With mBJ, we obtain for MoS<sub>2</sub> (P-6m2, No. 187) a calculated direct gap E<sub>g</sub>,dir of 1.695 eV.

Calculations on V<sub>7</sub>Mo (P4/mmm, No. 123) with HSE06 hybrid DFT yield a cell volume per atom of 13.3 Å³ per atom.

With PET-OMat-S (machine-learned potential), we obtain for Co<sub>2</sub>P<sub>2</sub>O<sub>7</sub> (P2<sub>1</sub>/c, No. 14) a cell volume per atom of 11.0 Å³ per atom. Measurements on it find a volume of 10.95 Å³/atom (diffraction).

Calculations on ZrTe<sub>2</sub> (P6<sub>3</sub>mc, No. 186) (uniaxially strained by +1.2% along [11-20]) with DFT-LDA yield a calculated E<sub>gap</sub> of 0.00 eV.